At the rSCAN level, Sn3CdO4 (space group Amm2) shows a density of states within about 0.2 eV of the Fermi level of 0.025 states/eV per atom.

According to PBEsol, a sheet of Sn2Cd2P2IBr (on the lattice of Sn2Ge2P2IBr) has a density of states within about 0.2 eV of the Fermi level of 0.189 states/eV per atom.

At the rev-vdW-DF2 level, LiAc4HgGe2 (space group R-3m) (+2% uniaxial strain along [0001]) shows a density of states within about 0.2 eV of the Fermi level of 0.987 states/eV per atom.

At the PBEsol level, orthorhombic Hf7 Sr1 (space group Pmm2) (+2.25% biaxial strain in (001), no Poisson relaxation) shows a density of states within about 0.2 eV of the Fermi level of 0.905 states/eV per atom, an energy relative to the unstrained cell of 14.51 meV/atom and a mean in-plane stress, positive in tension of 4.416 GPa.

According to LDA, MnS (space group P4/nmm) (at 2 GPa) has a density of states within about 0.2 eV of the Fermi level of 0.848 states/eV per atom, a mean Fermi velocity of 2.534 10⁵ m/s, a spin polarisation near the Fermi level of -22.70 % and a largest spin moment on one atom of 0.983 μB. Experiment gives MnS (α, Fm-3m) at ambient pressure an ordered moment of 5 μB (for Mn, 4.2 K).

At the PBEsol level, a 2D sheet of Cl1 Ni1 P1 Zn1 shows a density of states within about 0.2 eV of the Fermi level of 0.683 states/eV per atom, a spin polarisation near the Fermi level of -71.95 % and a largest spin moment on one atom of 1.096 μB.

According to PBEsol, monoclinic Co1 Ni1 Ru2 (space group Cm) has a density of states within about 0.2 eV of the Fermi level of 1.297 states/eV per atom, a mean Fermi velocity of 3.115 10⁵ m/s, a spin polarisation near the Fermi level of -17.17 % and a largest spin moment on one atom of 0.950 μB.

At the PBEsol level, orthorhombic Ge1 Nb1 Si1 Ti1 (space group Pmm2) (-1% (001) biaxial strain) shows a density of states within about 0.2 eV of the Fermi level of 0.531 states/eV per atom, an energy relative to the unstrained cell of 3.597 meV/atom and a mean in-plane stress, positive in tension of -3.694 GPa.

According to PBE, orthorhombic Nb1 Sc1 Sn4 (space group F222) has a density of states within about 0.2 eV of the Fermi level of 0.406 states/eV per atom.

According to LDA, a 2D sheet of S6 Ta1 Ti1 Zr1 has a density of states within about 0.2 eV of the Fermi level of 0.450 states/eV per atom.

According to PBE, Heusler MnRh2Sn (space group Fm-3m) has a density of states within about 0.2 eV of the Fermi level of 0.486 states/eV per atom, a mean Fermi velocity of 4.218 10⁵ m/s, a spin polarisation near the Fermi level of 8.94 % and a largest spin moment on one atom of 3.744 μB.

According to PBE, Ga3NSb2 (space group I-4m2) has a density of states within about 0.2 eV of the Fermi level of 0.339 states/eV per atom.

At the PBEsol+SOC level, orthorhombic Si2 Ta1 Zr1 (space group Pmmm) shows a density of states within about 0.2 eV of the Fermi level of 0.536 states/eV per atom.

At the PBE level, tetragonal Na2 O1 Sb2 Ti2 (space group I4/mmm) (+2.4% (110) biaxial strain) shows a density of states within about 0.2 eV of the Fermi level of 0.508 states/eV per atom, a spin polarisation near the Fermi level of -3.25 %, a largest spin moment on one atom of 0.159 μB, an energy relative to the unstrained cell of 5.084 meV/atom and a mean in-plane stress, positive in tension of 1.789 GPa.

According to PBE, rhombohedral Sn1 Te3 Zr1 (space group R3m) has a density of states within about 0.2 eV of the Fermi level of 0.239 states/eV per atom.

According to PBEsol, hexagonal Hf1 Mo1 N2 (space group P-6m2) has a density of states within about 0.2 eV of the Fermi level of 0.432 states/eV per atom and a mean Fermi velocity of 4.751 10⁵ m/s.

At the PBE level, tetragonal Ba2 Cr1 Ni1 O6 (space group P4/mmm) shows a density of states within about 0.2 eV of the Fermi level of 0.603 states/eV per atom, a spin polarisation near the Fermi level of -17.55 % and a largest spin moment on one atom of 0.733 μB.

According to optB88-vdW, NaCl-type aluminum phosphide has a density of states within about 0.2 eV of the Fermi level of 0.344 states/eV per atom and a mean Fermi velocity of 6.278 10⁵ m/s.

According to PBEsol, Re3Ir (space group I4/mmm) has a density of states within about 0.2 eV of the Fermi level of 0.739 states/eV per atom and a mean Fermi velocity of 5.745 10⁵ m/s.

At the rev-vdW-DF2 level, trigonal Ge1 Pb1 Sn2 (space group P3m1) (uniaxially strained by -3% along [0001]) shows a density of states within about 0.2 eV of the Fermi level of 0.186 states/eV per atom, a mean Fermi velocity of 3.826 10⁵ m/s and a uniaxial stress, positive in tension of -1.796 GPa.

According to revPBE, half-Heusler MnPtSb has a density of states within about 0.2 eV of the Fermi level of 0.342 states/eV per atom, a mean Fermi velocity of 6.771 10⁵ m/s, a spin polarisation near the Fermi level of 48.98 % and a largest spin moment on one atom of 3.979 μB. When MnPtSb (F-43m) is measured, the ordered moment is 4.02 μB (for Mn, the spin part alone, by x-ray magnetic circular dichroism).

According to PBEsol, L10 PdFe (space group P4/mmm) has a density of states within about 0.2 eV of the Fermi level of 0.638 states/eV per atom, a mean Fermi velocity of 4.895 10⁵ m/s, a spin polarisation near the Fermi level of -57.59 %, a shear modulus (Hill average) of 89.60 GPa, a Young's modulus (Hill average) of 233.4 GPa and an elastic constant C11 of 364.9 GPa.

According to rev-vdW-DF2, Cr2PtSe2Te4 (space group P3m1) has a density of states within about 0.2 eV of the Fermi level of 0.428 states/eV per atom, a spin polarisation near the Fermi level of 41.30 % and a largest spin moment on one atom of 2.809 μB.

At the LDA level, orthorhombic Mo1 P4 Ta1 W2 (space group Pmm2) (uniaxially strained by +2% along [100]) shows a density of states within about 0.2 eV of the Fermi level of 0.407 states/eV per atom.

At the r2SCAN level, rock-salt lanthanum antimonide (+1.5% biaxial strain in (001), no Poisson relaxation) (remark: doubtful) shows a density of states within about 0.2 eV of the Fermi level of 0.061 states/eV per atom.

According to PBEsol+D3(BJ), alpha-tin monoxide (-3% (001) biaxial strain) has a density of states within about 0.2 eV of the Fermi level of 0.078 states/eV per atom.

According to PBEsol, orthorhombic Na1 O1 Se1 V1 (space group Pmm2) has a density of states within about 0.2 eV of the Fermi level of 0.368 states/eV per atom, a mean Fermi velocity of 2.640 10⁵ m/s, a spin polarisation near the Fermi level of 99.89 % and a largest spin moment on one atom of 1.822 μB.

At the LDA (VWN) level, NaTl-type LiGa (remark: doubtful) shows a density of states within about 0.2 eV of the Fermi level of 0.149 states/eV per atom.

At the LDA (VWN) level, rhombohedral Hf1 Se4 Sn1 (space group R-3m) (pressurized to 6 GPa) shows a density of states within about 0.2 eV of the Fermi level of 0.525 states/eV per atom.

According to SCAN, Si2C3 (space group R3m) has a density of states within about 0.2 eV of the Fermi level of 0.092 states/eV per atom.

At the PBEsol+SOC level, trigonal Al1 B1 N1 Sb1 (space group P3m1) (pressurized to 5 GPa) shows a density of states within about 0.2 eV of the Fermi level of 0.105 states/eV per atom.

According to revPBE, orthorhombic ordered Zr0.5Ti0.5Si (space group Pmn21) (-4.5% biaxial strain in (001), no Poisson relaxation) has a density of states within about 0.2 eV of the Fermi level of 0.305 states/eV per atom.